Simulation summary

Formula; Space group; Case; observed; Theory; Remark; Result
beta-tin(II) sulfide; Cmcm, no. 63; uniaxially strained by -0.8% along [010]; unstrained SnS (orthorhombic layered, Pnma): smallest direct gap 1.33 eV (single crystal, 300 K, spectroscopic ellipsometry); HSEsol; -; "calculated minimum direct energy gap 0.996 eV; median ħω of optical transitions 2.967 eV"
Bi2GeSb2Se7; P-3m1, no. 164; -; -; rVV10; without LO-TO splitting; top zone-centre optical mode 187 cm⁻¹
ScLiO2; P63/mmc; -; -; MACE-MPA-0 (machine-learned potential); -; ΔHf -2.98 eV/atom
1T-VTe2; P-3m1; -0.5% uniaxial strain along [0001]; -; DFT (LDA); doubtful; "magnetocrystalline anisotropy energy E_MCA (positive favors an easy axis) -0.122 meV atom⁻¹; uniaxial magnetocrystalline anisotropy constant Ku (positive for easy axis) -0.791 MJ/m³"
C5FeO5; C2/c; at 0.5 GPa; -; DD-PBE0; -; calculated minimum direct energy gap 6.765 eV
C16H6S6; C2/c, no. 15; 1 GPa; -; HSE06+D3(BJ); -; calculated band gap 2.02 eV
Se6Te2VW3; P-6m2, no. 187; -; -; DFT (LDA); -; net magnetic moment μ 0.07 μ_B/atom
SbSc3Se6; P21/m; -; -; r2SCAN+D3(BJ); -; hole conductivity effective mass (directional harmonic mean) 0.621 mₑ
hexagonal tripotassium bismuthide; P6_3/mmc, no. 194; -; -; PET-OMAD-S+D3(BJ) (machine-learned potential); -; softest optical mode frequency at q = 0 (negative if unstable) 28.61 cm⁻¹
intermetallic Nb8Ru; I4/mmm, no. 139; uniaxially strained by +1% along [100]; -; PET-MAD-S 1.6 (machine-learned potential); -; V/N 17.7 Å^3/atom
L21 AlCo2Ti; -; uniaxially strained by +2% along [001]; unstrained AlCo2Ti (L2_1, Fm-3m): saturation moment per atom 0.175 μB; WC; -; net magnetic moment μ 0.24 μ_B/atom
ordered RuSi0.5Ge0.5; P3m1, no. 156; -; -; DFT-PBEsol; doubtful; density of states N(E) averaged over approximately EF ± 0.4 eV 0.220 states/eV per atom
magnesium cadmium oxide Mg2CdO3; P2/m, no. 10; -; -; WC; -; calculated band gap 1.50 eV
Ga2HfMg2Rh2Zr; Fmm2, no. 42; -; -; BEEF-vdW; doubtful; total energy minus that of the P-4m2 configuration in which 100% of pairs are unlike 24.12 meV atom⁻¹
magnesium manganese oxide MgMnO2; P2_1/m, no. 11; shear strain of +0.75% between the [100] and [010] directions; -; DFT (r2SCAN); -; "avg. NN distance rNN 2.119 Å; smallest first-neighbour distance of magnesium 2.095 Å; longest Mg–neighbour distance in the first coordination sphere 2.151 Å"
Mn2Co3In; Cmmm; -; -; DFT-PBEsol; -; ΔHf 0.08 eV/atom
CMn6N2; P-31m, no. 162; 15 GPa; -; PBEsol+DMFT; -; calculated band gap 0.00 eV
intermetallic Ir7Sn; Fm-3m, no. 225; -; -; GFN1-xTB (tight binding); -; compression modulus 228 GPa
intermetallic TaIr2Al5; I4/mmm, no. 139; -; -; RPA@r2SCAN; -; ΔHf -0.62 eV/atom
tantalum telluride Ta8Te3; R-3m, no. 166; -; -; r2SCAN+rVV10; -; "D_calc 14.05 g/cc; avg. NN distance rNN 2.840 Å; lattice parameter a 3.245 Å; lattice parameter c 71.15 Å; avg. 1NN shell distance (Ta site) 2.844 Å"
La2Te2S; R-3m; -; -; r2SCAN+D3(BJ); -; V/N 35.4 Å^3/atom
Se3Ta4TeTi4; I4mm, no. 107; -; -; BEEF-vdW; -; calculated band gap 0.00 eV
Mn3Co3Pt2Ni2; P4mm; -; -; DFT-PBEsol; -; "density of states N(E) averaged over approximately EF ± 0.2 eV 1.079 states/eV per atom; spin polarization ratio near the Fermi energy -36.79 %; maximum atom-resolved spin moment 3.492 μB"
ordered InAs0.5P0.5; P4/mmm, no. 123; shear strain of +1.5% between the [001] and [110] directions; -; DFT-PBEsol; -; density of states N(E) averaged over approximately EF ± 0.2 eV 0.566 states/eV per atom
silver scandium selenide AgScSe2; Ama2, no. 40; -; AgScSe2 (orthorhombic, AgErSe2 type, P212121): density 5.33 g/cm³ (X-ray density); DFT (r2SCAN); -; "D_calc 4.661 g/cc; avg. NN distance rNN 2.549 Å; lattice parameter a 8.685 Å; b-axis length 8.353 Å; lattice parameter c 12.21 Å; average nearest-neighbor distance at the 4-coordinate Sc site 2.590 Å"
ScMn2Ga4; I4/mmm; -; -; MACE-MPA-0 (machine-learned potential); -; compression modulus 80 GPa
AsCaNPb2; P4/mmm, no. 123; -; -; PET-OMat-S (machine-learned potential); without LO-TO splitting; top zone-centre optical mode 371 cm⁻¹
niobium vanadium selenide Nb3VSe8; P-6m2, no. 187; -; -; rVV10; -; V/N 22.2 Å^3/atom
V3MoN2; P3m1; -; -; hybrid DFT (HSE06); -; calculated band gap 0.00 eV
intermetallic NbWNi2Rh2; Imm2, no. 44; -; -; HSEsol; -; calculated band gap 0.00 eV
Cu2GaIn5P4S4; I-42m, no. 121; -; -; hybrid DFT (HSE06); -; ΔHf -0.49 eV/atom
lanthanum molybdenum nitride LaMoN2; R-3m, no. 166; -; -; MACE-MPA-0 (machine-learned potential); -; V/N 13.3 Å^3/atom